ScIn3C3 (P-6m2) by DFT (r2SCAN) -> lattice constant a 3.804 Å, lattice constant c 9.988 Å, density 5.646 g/cm³, mean distance to the nearest neighbour 2.167 Å, shortest distance between two atoms 2.105 Å
rock-salt lead telluride, neutral Pb vacancy (V_Pb), supercell size: 32 atoms by DFT (PBE) -> calculated widest gap near the Fermi level 0.775 eV, calculated gap between filled and empty levels 0.000 eV; vs lab value: undoped PbTe (rock salt, Fm-3m): band gap 0.19 eV (4 K, earlier experiment)
GaAlSb2(100) surface (P-4m2), film thickness 19.6 Å by HSE06@PBE -> ionization energy 4.93 eV
MgZn4O5(100) surface (I-4), film thickness 10.8 Å by DFT (PBEsol) -> mean distance to the nearest neighbour 1.933 Å, distance between the film's outermost nuclei 9.953 Å, shortest distance between two atoms 1.872 Å
tantalum phosphide (P-6m2) by WC -> density of states within about 0.2 eV of the Fermi level 0.147 states/eV per atom
cubic niobium carbide(001) surface, film thickness 9.0 Å by DFT (LDA) -> density of states within about 0.2 eV of the Fermi level 0.413 states/eV per atom
tetragonal barium peroxide(001) surface, film thickness 3.4 Å by DFT (r2SCAN) -> surface energy 0.37 J/m²
AlB2-type LuB2 (P6/mmm), (11-20) surface, 8.0 Å film by MACE-MPA-0 (machine-learned potential) -> surface energy 2.54 J/m²
Zn2SeTe(11-20) surface (P3m1), film thickness 4.1 Å by DFT (PBE) -> ionization energy 5.75 eV
L10 PdPt (P4/mmm) by AM05 (remark: doubtful) -> density of states within about 0.4 eV of the Fermi level 1.576 states/eV per atom
AuGaAl (F-43m), (110) surface, 10.8 Å film by DFT (PBE) -> mean distance to the nearest neighbour 2.635 Å, distance between the film's outermost nuclei 9.055 Å, shortest distance between two atoms 2.595 Å
In2Ga2As3P (Fmm2) by DFT (PBEsol) (remark: doubtful: the gap is so narrow that the bands may be crossed or inverted) -> calculated band gap 0.06 eV
HfTiSi2C4 (P3m1) by DFT (PBE) -> lowest optical phonon at the zone centre (negative if imaginary) 40.43 cm⁻¹
InGa2As3(110) surface (Cmc21), film thickness 4.0 Å by DFT (PBEsol) -> surface energy 0.48 J/m²
CdHgSeTe (R3m), In replacing Cd (In_Cd), on 1 of 7 sublattice sites by DFT (PBEsol) -> substitution energy 0.26 eV
CuO (P42/mmc), (101) surface, 5.1 Å film by DFT (PBE) -> density of states within about 0.2 eV of the Fermi level 0.717 states/eV per atom
Li2TaNbO6 (R3), neutral O vacancy (site 2 of 2), 40-atom cell by WC -> calculated widest gap near the Fermi level 2.931 eV, calculated gap between filled and empty levels 0.351 eV
AgLiCl2(10-10) surface (R-3m), film thickness 6.4 Å by HSE03 -> calculated band gap 2.44 eV
B6As2PSb3 (P31m) by SevenNet-l3i5 (machine-learned potential) -> longitudinal speed of sound in a polycrystal 6.300 km/s, transverse speed of sound in a polycrystal 3.517 km/s, elastic Debye temperature 469.6 K
Ti3CN2 (P-3m1) by DFT (PBE) -> volume 9.8 Å³ per atom
TiMoSi4 (F222) by DFT (PBEsol) -> density of states within about 0.2 eV of the Fermi level 0.364 states/eV per atom
Mg7CdZn2S6Se4 (P1) by PET-OMat-S (machine-learned potential) -> shear modulus (Hill average) 19.70 GPa, Young's modulus (Hill average) 52.44 GPa, highest zone-centre vibration of the computed cell 353.0 cm⁻¹, energy of mixing from Cd4ZnS3Se2 and Mg4ZnS3Se2 in the Imm2 structure -2.400 meV/atom, Poisson's ratio (Hill average) 0.331, longitudinal speed of sound in a polycrystal 4.963 km/s
zirconium titanate (Pmma) by MACE-MPA-0 (machine-learned potential) -> volume 13.4 Å³ per atom
MgZn2O3 (P3m1) by PET-OMAD-S (machine-learned potential) -> volume 11.8 Å³ per atom